Computed values

HfGe2SiO8 in Pm | DFT-PBE | direction-averaged hole mass m$_h$ (harmonic mean) 1.556 m_0
Au$_3$La in P4/mmm, No. 123 | DFT-PBEsol | volume 21.5 Å3/atom
ordered Mo$_{0.5}$W$_{0.5}$S$_2$ in C2/m, No. 12 | PBE+D3(BJ) | a-axis length 24.80 Å | b-axis lattice constant 3.152 Å | cell length c 5.459 Å | crystallographic density D$_x$ 6.510 g/cm3 | average nearest-neighbor distance ⟨d$_{NN}$⟩ 2.401 Å | lattice angle β of the conventional cell 102.7 degrees
ordered CdS$_{0.5}$Se$_{0.5}$ in P3m1, No. 156 | DFT-PBEsol | average electron effective mass 0.08 m_0
MnSe$_2$ in Pa$\bar{3}$, No. 205, +3% biaxial strain parallel to (001) | HSE03 (remark: not the ground state) | net magnetic moment μ 0.34 μ_B/atom [measured: MnSe2 (P-3m1): saturation moment per atom 1.3 μB (monolayer, film, approximate, MBE-grown on GaSe-seeded GaAs)]
antiperovskite Cr3GaN in Pm-3m | DFT-PBEsol | compression modulus 262 GPa
ordered Pd$_2$Si$_{0.5}$Ge$_{0.5}$ in P$\bar{6}$m2, No. 187 | MACE-MPA-0 (machine-learned potential) | volume 14.9 Å3/atom
NaBi in P4/mmm, at 1.5 GPa | DFT-PBEsol | calculated bandgap 0.00 eV [measured: NaBi (P4/mmm) at ambient pressure: band gap 0 eV (a metal, no gap)]
CdSnO$_3$ in Cm, No. 8, biaxially strained by +2% in the (100) plane, cell otherwise fixed | DFT-PBE | ΔE vs. the undeformed cell 10.54 meV/atom | average in-plane stress (σ$_{xx}$ + σ$_{yy}$)/2 (tensile > 0) 6.327 GPa
HfTi3O8 in C2/m, +3% uniaxial strain along [010] | DFT-PBEsol | a-axis length 9.176 Å | b-axis lattice constant 6.209 Å | cell length c 4.606 Å | crystallographic density D$_x$ 5.696 g/cm3 | average nearest-neighbor distance ⟨d$_{NN}$⟩ 1.970 Å | shortest Hf–neighbor distance in the first coordination shell 2.051 Å
Cu$_2$HgSnSe$_4$ in I$\bar{4}$, No. 82, +2% biaxial strain parallel to (001) | DFT-PBE | ΔE vs. the undeformed cell 3.217 meV/atom | average in-plane stress (σ$_{xx}$ + σ$_{yy}$)/2 (tensile > 0) 1.034 GPa
BaMnS3 in P63/mmc, spins ferromagnetic | DFT-PBE | maximum site-projected spin moment 2.797 μ_B
ordered Ba$_{0.5}$Sr$_{0.5}$HfO$_3$ in P4/mmm, No. 123, at 5 GPa | DFT (LDA) | calculated minimum direct band gap 3.768 eV
Lu$_2$Sc$_2$Si$_3$ in P$\bar{6}$m2, No. 187, at 2 GPa | DFT-PBEsol | relative change in volume ΔV/V$_0$ -2.729 %
WMoTe4, sheet | DFT-r2SCAN | direction-averaged hole mass m$_h$ (harmonic mean) 0.491 m_0
AlBN2 in Pmm2 | HSE06@PBE | calculated bandgap 3.95 eV
PtPd$_3$CuAl$_3$ in P4mm, No. 99, -3.6% biaxial strain parallel to (100) | DFT-PBE | DOS within ~0.2 eV of E$_F$ 0.407 states/eV per atom | average in-plane stress (σ$_{xx}$ + σ$_{yy}$)/2 (tensile > 0) -1.244 GPa
Ga$_2$AlAs$_3$ in P3m1, No. 156, -1.5% biaxial strain parallel to (0001) | DFT-PBEsol | volume 22.5 Å3/atom
Nb$_4$WSi$_5$ in R$\bar{3}$m, No. 166 | DFT-r2SCAN | E$_f$ -0.07 eV atom⁻¹
Cd3STe2 in Cm, +1.2% biaxial strain in the (001) plane | DFT-r2SCAN | direction-averaged hole mass m$_h$ (harmonic mean) 0.236 m_0 | ΔE vs. the undeformed cell 1.773 meV/atom | average in-plane stress (σ$_{xx}$ + σ$_{yy}$)/2 (tensile > 0) 0.866 GPa
BaCaYTaO$_6$ in F$\bar{4}$3m, No. 216 | DFT-PBE (remark: without LO-TO splitting) | ω$_{max}$(Γ) 826 cm⁻¹
Ru$_2$Rh in C2/c, No. 15 | revPBE | DOS within ~0.2 eV of E$_F$ 0.966 states/eV per atom
Pt$_3$Co$_5$Si$_8$ in Cm, No. 8 | DFT (LDA) | DOS within ~0.4 eV of E$_F$ 0.310 states/eV per atom
CsLuTi$_2$O$_6$ in Amm2, No. 38 | DFT-PBEsol | average electron effective mass 1.32 m_0